DFT results

Calculations on Rb₃NbO₈ (#121) with GW (G0W0@HSE06) yield a calculated lowest direct bandgap of 6.458 eV. Calculations on Ba₃AlO₄F (#140) with HSE06 yield a calculated lowest direct bandgap of 5.512 eV. Calculations on SrPbHf₂O₆ (#44) (under biaxial strain of +1.5% in the (100) plane) with MN15-L yield a calculated lowest direct bandgap of 4.367 eV. Calculations on ScBiO₄ (#65) with DSH yield a calculated lowest direct bandgap of 2.835 eV. Calculations on sodium disulfide (#64) with HSE06 yield a calculated lowest direct bandgap of 3.082 eV and a hole eff. mass (directional harmonic avg.) of 1.466 m_0. Calculations on hexagonal lanthanum oxide (#164) with DD-r2SCANH yield a calculated lowest direct bandgap of 6.176 eV. In experiments on La2O3 (C-form, Ia-3), the optical gap is 5.6 eV (film, onset of strong absorption, UV absorption edge). Calculations on Sc₂YAlN₄ (#8) with HSEsol yield a calculated lowest direct bandgap of 2.383 eV. Calculations on C₆H₁₁NO₅ (#1) with DD-PBE0 yield a calculated lowest direct bandgap of 9.124 eV. Calculations on La₇YO₁₂ (#6) (under 12 GPa pressure) with PBE0-1/3 yield a calculated lowest direct bandgap of 5.402 eV and a median energy of optical excitations of 11.85 eV. Calculations on InAl₃P₃Sb (#25) (uniaxially strained by -1% along [001]) with rSCAN yield a calculated lowest direct bandgap of 1.241 eV. With HSE06, we obtain for ScLuAl₂O₆ (#164) a calculated lowest direct bandgap of 5.963 eV. Calculations on lanthanum gallate (#74) with HSE12 yield a calculated lowest direct bandgap of 5.880 eV. When LaGaO3 (Pnma) is measured, the band gap is 4.4 eV.